Simulation summary

PET-MAD-S 1.6 (machine-learned potential) run on Ba2OPo (P4/nmm) finished: lowest zone-centre optic mode frequency (negative when imaginary) = 52.32 1/cm
HSE06 run on Cd5S2Se3 (R3m), +0.5% biaxial strain in the (0001) plane finished: lowest zone-centre optic mode frequency (negative when imaginary) = 26.88 1/cm
HSE06 run on hexagonal SrZnGa4 (P6/mmm) finished: lowest zone-centre optic mode frequency (negative when imaginary) = 40.88 1/cm
PBEsol run on monoclinic Sr2In2O5 (C2/m) finished: lowest zone-centre optic mode frequency (negative when imaginary) = 102.2 1/cm, mean high-frequency relative permittivity = 4.496, κ_l,avg (300 K) = 5.362 W/m·K, average lattice thermal conductivity of the isotopically pure crystal at 300 K = 5.367 W/m·K, n_avg (long-wavelength limit, mean over directions) = 2.120
HSE06 run on rhombohedral LiCa2AgBr6 (R3), +4.5% uniaxial strain along [1-100] finished: lowest zone-centre optic mode frequency (negative when imaginary) = 30.15 1/cm
SevenNet-l3i5 (machine-learned potential) run on Mg4S2SeTe (I-42m) finished: lowest zone-centre optic mode frequency (negative when imaginary) = 87.25 1/cm
HSE06 run on open-framework silicon (Si24) (Cmcm), +3.38% shear strain between [010] and [001] finished: lowest zone-centre optic mode frequency (negative when imaginary) = 61.23 1/cm
r2SCAN+D3(BJ) run on monoclinic In3GaSe3S (Cm), +0.5% uniaxial strain along [001] finished: lowest zone-centre optic mode frequency (negative when imaginary) = 44.51 1/cm
PBEsol run on tetragonal YPd4CuGa2 (P4/mmm) finished: lowest zone-centre optic mode frequency (negative when imaginary) = 39.56 1/cm
PBEsol run on rhombohedral YAsO3 (R3m) finished: lowest zone-centre optic mode frequency (negative when imaginary) = 131.7 1/cm, mean high-frequency relative permittivity = 3.474, κ_l,avg (300 K) = 6.237 W/m·K, 300 K lattice thermal conductivity (LTC) transverse to the c axis = 6.775 W/m·K, average lattice thermal conductivity of the isotopically pure crystal at 300 K = 6.239 W/m·K, n_avg (long-wavelength limit, mean over directions) = 1.864
PBEsol run on GaN (gallium nitride), +3% biaxial strain in the (11-20) plane finished: lowest zone-centre optic mode frequency (negative when imaginary) = 135.2 1/cm, mean high-frequency relative permittivity = 6.239, κ_l,avg (300 K) = 149.8 W/m·K, 300 K lattice thermal conductivity (LTC) transverse to the c axis = 154.8 W/m·K, lattice contribution to the c-axis thermal conductivity at 300 K = 139.6 W/m·K, average lattice thermal conductivity of the isotopically pure crystal at 300 K = 194.9 W/m·K [experiment: GaN (P63mc): thermal conductivity 2 W/(cm K) (single crystal, 1e+18 carriers per cm³, in the basal plane, 298 K, n-type, laser flash), thermal conductivity 2 W/(cm K), or 200 W/(m K) (single crystal, 1e+18 carriers per cm³, along c, 298 K, n-type, laser flash); unstrained GaN (P63mc): thermal conductivity 210 W/(m K) (300 K); unstrained GaN (wurtzite, P63mc): electronic permittivity 5.35 (high-frequency)]
PBEsol run on tetragonal Mg4CuGa (I422), +3% biaxial strain in the (100) plane, other dimensions held finished: lowest zone-centre optic mode frequency (negative when imaginary) = 102.1 1/cm
r2SCAN run on BaSr4N2Te2 (C2/m) finished: lowest zone-centre optic mode frequency (negative when imaginary) = 52.59 1/cm
HSE06+D3(BJ) run on trigonal AsSCl (P3m1), on the lattice of SbSCl finished: lowest zone-centre optic mode frequency (negative when imaginary) = -83.65 1/cm
MACE-MPA-0 (machine-learned potential) run on orthorhombic CdMnS2 (Pmm2) (remark: not the ground state) finished: lowest zone-centre optic mode frequency (negative when imaginary) = 33.73 1/cm
PET-MAD-S 1.6 (machine-learned potential) run on L12 TaCo3, +0.75% biaxial strain in the (001) plane finished: lowest zone-centre optic mode frequency (negative when imaginary) = 172.9 1/cm